We ran GW (G0W0 from PBE) on ScNaF4 in No. 166 and found that its calculated direct band gap is 10.68 eV.

When CsTiBr3 in P63/mmc is calculated with HSEsol, the total magnetic moment per atom is 0.20 μ_B/atom.

When KCd4P3 in No. 166 (under biaxial strain of -1.5% in the (0001) plane) is calculated with PBEsol+D3(BJ) (remark: doubtful: the gap is so narrow that the bands may be crossed or inverted), the calculated direct band gap is 0.044 eV.

Experiment gives unstrained WMoS4 (alloy, P63/mmc) a band gap of 1.4 eV (photoluminescence at ambient conditions). We ran B3PW91 on WMoS4 in No. 187 (under biaxial strain of +1.5% in the (0001) plane) and found that its calculated Eg is 1.58 eV.